FeAu3 (Pmmn) | LDA | magnetic moment 0.80 Bohr magnetons per atom [experiment: FeAu3 (alloy, Fm-3m): saturation moment per atom 0.725 μB]
MnPd₅ (Cmmm) | HSE06 | magnetic moment 1.01 Bohr magnetons per atom
KNdTe₂ (R3̄m) | BEEF-vdW | magnetic moment 0.75 Bohr magnetons per atom
Ca₄Fe (Pm3̄m), fixed Ca₄Pt cell | HISS (remark: doubtful: the run may have ended in a false, metastable or unconverged electronic or spin state) | magnetic moment 0.46 Bohr magnetons per atom
Ca3Ni2O5 (Immm) | HSE06 | magnetic moment 0.00 Bohr magnetons per atom
MgNiO₂ (Pmmm), ε = -4.5% along [001], all other strain components zero | PBEsol+U | magnetic moment 0.00 Bohr magnetons per atom
HfCo2Ag (P4/mmm), on the lattice of HfCo2Cu | rVV10 | magnetic moment 0.19 Bohr magnetons per atom
NiCN2 (P-6m2), at 16 GPa | HSE06 | magnetic moment 0.00 Bohr magnetons per atom
Rh3CuNi4 (P4/mmm) | BLYP | magnetic moment 0.22 Bohr magnetons per atom
VAu₅ (P2/m), (001)-plane biaxial strain: -0.75% | r²SCAN | magnetic moment 0.00 Bohr magnetons per atom
VCuAu₂ (I4̄m2) | AM05 (remark: not the ground state) | magnetic moment 0.51 Bohr magnetons per atom
GdSiO (C2/m), +1% uniaxial deformation along [112̄0] | r2SCANh | magnetic moment 0.00 Bohr magnetons per atom